Calculated properties

When Sb3N5 (#15) is calculated with hybrid DFT (HSE06), the calculated band gap is 1.1 eV. When Co2C (#58) (under uniaxial strain of +1.6% in the [001] direction, other dimensions fixed) is calculated with MVS, the calculated band gap is 0.0 eV. We ran PBEsol+DMFT on FeAuSb4 (#10) ((001) in-plane biaxial strain of -1.5%) and found that its calculated band gap is 0.0 eV. When CeSn (#221) is calculated with hybrid DFT (HSE06), the calculated band gap is 0.0 eV. We ran hybrid DFT (HSE06) on Rb4NiO4 (#12) and found that its calculated band gap is 1.4 eV. When CoSi (#198) (in the unit cell of VSi) is calculated with HISS, the calculated band gap is 0.0 eV. When Hf4C3O (Cmmm) is calculated with vdW-DF-C09, the calculated band gap is 0.0 eV. We ran hybrid DFT (HSE06) on Sr2Ta2O7 (#36) ((001) in-plane biaxial strain of +2%) and found that its calculated band gap is 4.3 eV. When unstrained Sr2Ta2O7 (Cmcm) is measured, the band gap is 4.6 eV (powder). We ran hybrid DFT (HSE06) on Ag2CdSnSe4 (#39) and found that its calculated band gap is 0.0 eV. We ran mTASK on SnO (Pmn21) (+2.25% shear strain between [100] and [001]) and found that its calculated band gap is 2.4 eV. In the lab, unstrained SnO (P4/nmm) shows a band gap of 0.7 eV (indirect, optical absorption). We ran DFT (LDA) on CsNa2P (#160) and found that its calculated band gap is 0.0 eV. We ran DFT-PBEsol on In4NP3 (#156) and found that its calculated band gap is 0.0 eV. When Sr3TiSnO7 (#107) is calculated with HSEsol, the calculated band gap is 3.5 eV. When Ag3ClI2 (Imm2) is calculated with DD-r2SCANH, the calculated band gap is 2.9 eV. When Cs2NaMnH6 (#164) (120° spin spiral) is calculated with hybrid DFT (HSE06), the calculated band gap is 2.6 eV. When Sr2Pd3MgBi4 (#115) is calculated with DFT-PBEsol, the calculated band gap is 0.0 eV. We ran hybrid DFT (HSE06) on cubic PbTiO3 (#221) and found that its calculated band gap is 2.7 eV. We ran hybrid DFT (HSE06) on Ruddlesden-Popper Ca3Ti2O7 ((001) in-plane biaxial strain of +1.5%) and found that its calculated band gap is 4.0 eV. Experiment gives unstrained Ca3Ti2O7 (Cmc21) a band gap of 3.94 eV (single crystal, 300 K, optical absorption). We ran hybrid DFT (HSE06) on SrPdAs2O6 (#160) and found that its calculated band gap is 2.2 eV. When CaCdOS (#186) (under uniaxial strain of +0.5% in the [0001] direction) is calculated with DFT (r2SCAN), the calculated band gap is 2.2 eV. We ran DFT (LDA) on Sc3As2Se (C2/m) (C2/m order) and found that its calculated band gap is 0.0 eV. We ran r2SCAN+D3(BJ) on Na6H4ClF (#12) and found that its calculated band gap is 4.5 eV. We ran evGW0@r2SCAN on MgCd2Zn3Te6 (#8) and found that its calculated band gap is 2.2 eV. We ran DFT (LDA) on NiGeSe2 (P4/nmm) and found that its calculated band gap is 0.0 eV. We ran PBEsol+SOC on Mn2TaNbO8 (P2) and found that its calculated band gap is 0.0 eV. We ran hybrid DFT (HSE06) on CdAlPS (#160) and found that its calculated band gap is 2.8 eV. When ordered Mg0.5Cd0.5S0.5Se0.5 (#160) (under uniaxial strain of +1.5% in the [0001] direction) is calculated with DD-r2SCANH, the calculated band gap is 2.8 eV. We ran TASK on RaAg2SiS4 (#23) (+3.6% shear, axes [010] and [001]) and found that its calculated band gap is 2.3 eV. We ran BLYP on SrAu5Zn (#119) and found that its calculated band gap is 0.0 eV. We ran DFT-PBEsol on Mn4PAs3 (Pm) (+1.2% uniaxial strain along [001]) and found that its calculated band gap is 0.0 eV. When Sb2S3 (#167) is calculated with PBE0, the calculated band gap is 2.3 eV. Experiment gives Sb2S3 (orthorhombic, Pnma) a band gap of 1.72 eV (298 K, direct). When PdCu2Cd2 (#166) is calculated with HSE03, the calculated band gap is 0.0 eV.